DFT results

| compound | space group | case | functional | remark | result | lab value |
|---|---|---|---|---|---|---|
| CdClF | P4/nmm | - | r2SCAN+rVV10, averaged at 300 K | - | mean hole effective mass m$_{h}$* 2.07 m0 | - |
| enargite-type copper(I) tetrathiophosphate | - | - | r2SCAN | - | V/N 17.1 Å³ per atom | volume = 17.52 Å³/atom (diffraction) |
| ZnMgTeSe | No. 160 | - | r2SCAN | - | K$_{0}$ 49 GPa | - |
| scheelite-type BaWO4 | I41/a | - | HSE06 | - | V/N 17.0 Å³ per atom | - |
| La$_{5}$O$_{2}$NS$_{4}$ | No. 12 | - | HSE06+D3 | - | magnetic moment 0.00 μ_B/atom | - |
| FeCo7 | Im-3m | - | r2SCAN | - | magnetic moment 2.04 μ_B/atom | - |
| Ag$_{3}$Te$_{2}$ | No. 113 | - | HSE06 | - | V/N 26.7 Å³ per atom | - |
| ZrGeO4 | I41/a | - | HSE06 | - | formation energy per atom -2.66 eV per atom | - |
| L12 AgAu3 | Pm-3m | - | r2SCAN | - | V/N 17.4 Å³ per atom | - |
| BaTa2O3(PO4)2 | R-3c | - | HSE06 | - | V/N 14.1 Å³ per atom | - |
| Bi$_{2}$CaO$_{6}$ | No. 162 | - | r2SCAN | - | V/N 14.7 Å³ per atom | - |
| MgBi$_{4}$Te$_{7}$ | No. 164 | - | r2SCAN with the gap of HSE06, with independent particles | - | largest principal static electronic refractive index n(0) 4.28; oscillator energy in the single-oscillator model of refractive index dispersion 2.6 eV | - |
| InSiS$_{3}$ | No. 162 | temperature: 300, mass of: In, mass: 28.0 | Boltzmann equation in r2SCAN+rVV10, with In's mass set to 28 | - | directionally averaged κ$_{L}$ at 300 K from the r2SCAN phonon BTE with one element's mass altered 9.33 W/(m K); maximum directional κ$_{L}$ at 300 K from the r2SCAN phonon Boltzmann transport equation with one element's mass modified 12.83 W/(m K); κ$_{lat}$ along the lowest-conductivity axis (T = 300 K, BTE, r²SCAN, mass of one atomic species changed) 2.32 W/(m K); r2SCAN-BTE phonon thermal conductivity anisotropy factor (highest/lowest direction) at 300 K after changing the atomic mass of one element 5.53; r2SCAN BTE isotope-pure κ$_{ph}$ at T = 300 K, averaged over directions, with one element assigned a different mass 9.40 W/(m K); average frequency-normalised phonon broadening at 300 K from Boltzmann transport in r2SCAN with a modified mass for one element 1.47 % | - |
| nitratine (nitrate of soda) | No. 167 | - | HSE06 | - | computed minimum direct band gap 5.46 eV | - |
| YRbO$_{2}$(10$\bar{1}$4) slab | No. 166 | - | r2SCAN | - | ionization energy 3.75 eV | - |
| Fe$_{7}$Mn$_{6}$ | No. 166 | - | r2SCAN | - | formation energy per atom 0.04 eV per atom | - |
| Zn$_{5}$Ni$_{5}$Sr$_{2}$ | No. 65 | spin-orbit: if heavy | phonons alone in r2SCAN, at 300 K | - | intrinsic (phonon-limited) resistivity ρ at 300 K 20.42 μΩ-cm; electron λ$_{mfp}$ (300 K, r2SCAN, any SOC correction applied) 8.4 nm | - |
| Sc2ZnSi3 | Fmmm | - | Meep, on r2SCAN | - | 193 nm extinction ratio as a wire-grid polarizer 19.9 dB; pass-axis transmittance of the wire grid at 193 nm 35 % | - |
| GaCuSeS | No. 24 | - | Boltzmann equation in the hybrid HSE06 | - | fractional contribution of the wave-like channel to κ$_{ph}$ at T = 300 K (BTE, HSE06 force constants) 2.00 %; max-to-min anisotropy ratio of the phonon thermal conductivity at 300 K from HSE06 BTE calculations 1.08; lattice contribution to the thermal conductivity at 300 K, minimized over direction (Boltzmann equation, HSE06 hybrid functional) 6.32 W/(m K); average phonon broadening relative to mode frequency at 300 K from the BTE with the HSE06 hybrid functional 2.90 %; HSE06 lattice thermal conductivity κ$_{lat}$ at 300 K, averaged over x, y and z 6.6 W/(m K) | - |
| BeMnTi$_{2}$ | No. 225 | - | r2SCAN | - | magnetic moment 0.00 μ_B/atom | - |
| Mo$_{4}$InO$_{6}$(110) slab | No. 127 | - | r2SCAN | - | surface energy per unit area 0.85 J m-2 | - |
| La$_{4}$P$_{3}$Se | No. 65 | - | linear response in r2SCAN | - | electron-phonon coupling constant 0.19 | - |
| Ni$_{6}$La$_{12}$Sb(110) slab | No. 204 | spin-restricted | r2SCAN | - | surface energy per unit area 0.78 J m-2 | - |
| RbErZnSe3 | Cmcm | (010) surface | r2SCAN | - | surface energy per unit area 0.29 J m-2 | - |
| NaCl-type magnesium selenide | - | - | AMSET without the carriers' screening of phonons (r2SCAN's bands fitted to HSE06's, with spin-orbit coupling) | - | POP share of the total hole scattering rate at 600 K (pure crystal) 95 %; AMSET p-type PF_best/PF_worst at 600 K and the optimal doping for the best axis 1.0; maximum p-type power factor along the best axis at 600 K from AMSET 8.6 μW/(cm K²); hole conductivity σ$_{p}$ from AMSET (10¹⁹ holes/cm³, 600 K) 8 S/cm; hole mobility at p = 10¹⁹ cm⁻³ and 600 K (AMSET) 5 cm² V⁻¹ s⁻¹ | - |
| lanthanum copper oxytelluride (LaCuOTe) | No. 129 | - | r2SCAN | - | γ$_{min}$ for Γ-point modes with ω > 50 cm⁻¹ 0.55; −∂ln ω/∂ln V of the highest-frequency phonon at Γ 0.55; pressure coefficient of the highest zone-center phonon frequency 3.19 cm⁻¹ per GPa; maximum phonon frequency ω$_{max}$ at the Gamma point (no NAC) 410 cm-1; dω/dP of the highest-frequency Raman mode 4.59 cm⁻¹ per GPa; bulk modulus K under hydrostatic loading 71 GPa | - |
| defect chalcopyrite zinc gallium sulfide | No. 82 | - | r2SCAN | - | ρ$_{calc}$ 3.77 g/cm^3; energy above the convex hull of competing phases -30 meV/atom; cohesive energy per atom 3.60 eV per atom | density = 3.8 g/cm³ (defect chalcopyrite, structure uncertain) |
| Zn$_{2}$GeSe$_{4}$ | No. 121 | - | r2SCAN | - | ρ$_{calc}$ 5.02 g/cm^3; energy above the convex hull of competing phases 9 meV/atom | - |
| Tb$_{5}$SbTe$_{5}$ | No. 12 | - | r2SCAN | - | electron–phonon coupling constant times mean square phonon energy in r2SCAN 40 meV²; logarithmic average phonon frequency ω$_{log}$ in r2SCAN 10.7 meV; thermodynamic critical field H$_{c}$ at 0 K 0 mT | - |
| NbLiK$_{2}$Se$_{4}$ | No. 70 | - | r2SCAN+rVV10 with independent particles and HSE06's gap, at 589 nm | - | birefringence at 589 nm (if below the direct band gap) 0.156; n at 589 nm (for ħω < direct E$_{g}$) 2.45 | - |
| Cu5O2(AsO4)2 | P-1 | temperature: 300, grain: 20, mass of: As, mass: 50.9 | Boltzmann equation in r2SCAN+U, with As's mass set to 50.9 | without scattering by spins | average lattice thermal conductivity at 300 K (BTE, r2SCAN+U) with the atomic mass of one element changed 2.82 W/(m K); phonon thermal conductivity κ$_{ph}$ in the best heat-conducting direction at 300 K with the mass of one atomic species altered (Boltzmann transport, r2SCAN with a Hubbard U correction) 4.09 W/(m K); r2SCAN+U BTE phonon thermal conductivity κ$_{ph}$ in the direction of poorest heat conduction at 300 K, with one element's atomic mass changed 1.58 W/(m K); max/min anisotropy of κ$_{lat}$ at 300 K from the r2SCAN+U phonon BTE with mass substitution on one element 2.60; directionally averaged lattice thermal conductivity of the isotopically pure crystal at 300 K from the Boltzmann transport equation using r²SCAN+U, with an altered atomic mass for one element 2.83 W/(m K); a-axis lattice thermal conductivity at 300 K (BTE, r2SCAN+U, atomic mass of one element modified) 3.51 W/(m K) | - |
| SnLi$_{2}$Se$_{3}$ | No. 9 | temperature: 300, mass of: Li, mass: 39.1 | Boltzmann equation in r2SCAN, with Li's mass set to 39.1 | - | off-diagonal share of the phonon thermal conductivity at 300 K from r2SCAN Boltzmann transport with one atomic species assigned a different mass 6.16 %; Γ$_{4ph}$/Γ$_{total}$ of heat-carrying phonons at 300 K (r2SCAN, BTE, mass of one element changed) 14.5 %; κ-weighted median phonon MFP at 300 K with mass substitution on one element (Boltzmann transport, r2SCAN meta-GGA) 45.3 nm; κ$_{ph}$,a (300 K, r2SCAN BTE, modified mass for one atomic species) 1.88 W/(m K); b-axis lattice thermal conductivity at 300 K (BTE, r2SCAN) with the atomic mass of one element changed 1.73 W/(m K); c-axis lattice thermal conductivity at 300 K from the Boltzmann transport equation in r2SCAN with the atomic mass of one element altered 2.52 W/(m K) | - |